Simulation summary

We ran EAM (force field) on the (110) surface of CuAl (space group P4/mmm) (4.1 Å film) and found that its surface energy is 1.5 J/m². When a Ge dopant on an Al site (GeAl) (site 3 of 4) in ordered AlSe$_{0.75}$S$_{0.25}$ (space group P3m1) (site fraction 1/16) is calculated with optB88-vdW (remark: doubtful), the net spin moment of the cell is 0.002 μB and the largest spin moment on one atom is 0.000 μB. When a Bi dopant on a Cd site (BiCd) (site 2 of 3) in Zn$_3$Cd$_3$S$_4$Se$_2$ (space group P3m1) (site fraction 1/9) is calculated with PBE (remark: doubtful: it includes the strain energy of another functional's geometry), the substitution energy is 2.2 eV. When ordered Sn$_{0.25}$Ge$_{0.75}$ (space group R3m) is calculated with r2SCAN, the density of states within about 0.2 eV of the Fermi level is 0.049 states/eV per atom. When an ultrathin sheet of alpha-tin selenide (4 ML) is calculated with revTPSS, the ionization energy is 4.4 eV. As measured, SnSe (orthorhombic (GeS-type, Pnma)) has an ionisation energy of 4.92 eV ((100) face, XPS secondary cut-off). When Co$_2$Fe$_5$ (space group C2/m) is calculated with PBEsol (remark: doubtful), the density of states within about 0.2 eV of the Fermi level is 0.753 states/eV per atom and the spin polarisation near the Fermi level is -29.77 %. We ran LDA on PbSb$_2$Te$_4$ (space group R$\bar{3}$m) and found that its volume is 32 Å³ per atom. We ran r²SCAN+rVV10 on a P dopant on a S site (PS) (site 5 of 5) in ordered SnS$_{1.75}$Se$_{0.25}$ (space group Pm) (P doping level: 7.14%) and found that its net spin moment of the cell is 1 μB and its largest spin moment on one atom is 0.242 μB. We ran PBE on a TiGeO$_4$(010) slab (space group Cmmm) (16.3 Å thick film) and found that its ionization energy is 7.6 eV. We ran PET-OMAD-S (machine-learned potential) on ordered SnSe$_{0.5}$S$_{1.5}$ (space group R$\bar{3}$m) and found that its energy of mixing from SnS2 and SnSe2 in the Fd-3m structure is 3.485 meV/atom. When ferroelectric lithium niobate is calculated with r2SCAN, the calculated widest gap near the Fermi level is 4.017 eV and the calculated gap between filled and empty levels is 4.017 eV. Experiment gives it an optical gap of 3.7 eV (single crystal). We ran PBEsol on the (001) surface of rhenium monosilicide (ReSi) (space group P2$_1$3) (4.8 Å thick film) and found that its mean distance to the nearest neighbour is 2.401 Å, its distance between the film's outermost nuclei is 3.044 Å and its shortest distance between two atoms is 2.401 Å. We ran revPBE on the neutral P vacancy (VP) in ordered GaP$_{0.5}$As$_{0.5}$ (space group P$\bar{4}$m2) (32-atom supercell) (remark: doubtful) and found that its net spin moment of the cell is 0.333 μB and its largest spin moment on one atom is 0.067 μB. We ran PBEsol on a Ru dopant on a Co site (RuCo) (site 2 of 2) in NiCo$_3$Si$_8$ (space group Cmmm) (site fraction 1/6) and found that its substitution energy is 1.0 eV. We ran HSE06@PBE on an ultrathin sheet of ordered WSe$_{1.5}$Te$_{0.5}$ (space group C2/m) (2 ML) and found that its ionization energy is 4.6 eV. When a Pt dopant on a Rh site (PtRh) in O3-RhNaO$_2$ (biaxial ε$_∥$ = +0.75% on (0001), doping level 1/7) is calculated with BLYP, the net spin moment of the cell is 1 μB and the largest spin moment on one atom is 0.460 μB. When CdZn$_3$K$_4$O$_6$ (space group P1) is calculated with MACE-MPA-0 (machine-learned potential), the volume is 17 Å³ per atom. We ran PBEsol on an AlInPAs(11$\bar{2}$0) slab (space group R3m) (8.2 Å thick film) and found that its ionization energy is 5.3 eV. We ran PBE on tantalum (Ta) (space group Im$\bar{3}$m) and found that its density of states within about 0.4 eV of the Fermi level is 1.321 states/eV per atom, its shear modulus (Hill average) is 67.96 GPa, its Young's modulus (Hill average) is 182.9 GPa, its elastic constant C11 is 271.3 GPa, its elastic constant C12 is 159.8 GPa and its elastic constant C44 is 77.62 GPa. Experimentally, Ta (Im-3m) has a shear modulus of 68.9 GPa (293 K, isotropic aggregate), a Young's modulus of 186 GPa (bulk), a C11 of 265 GPa (bcc, single crystal, 300 K, ultrasonic wave velocity), a C12 of 157.4 GPa (single crystal, 300 K) and a C44 of 81.82 GPa (single crystal, 300 K). We ran PBEsol on δ-hafnium nitride and found that its density of states within about 0.2 eV of the Fermi level is 0.304 states/eV per atom and its mean Fermi velocity is 10.90 10⁵ m/s. We ran LDA+U on the neutral Hf vacancy (VHf) in ordered Hf$_{0.5}$Ti$_{0.5}$Te$_2$ (space group P$\bar{3}$m1) (24-atom supercell) and found that its density of states within about 0.4 eV of the Fermi level is 0.536 states/eV per atom. We ran SevenNet-0 (machine-learned potential) on SnRbCsBr$_2$Cl$_4$ (space group I$\bar{4}$m2) and found that its volume is 35 Å³ per atom. When the (11-20) surface of wurtzite AlAs (space group P63mc) (8.0 Å film) is calculated with PBEsol, the surface energy is 0.7 J/m². When an ultrathin sheet of MoNbS$_4$ (space group Pmma) (2 ML) is calculated with LDA, the work function is 6.3 eV.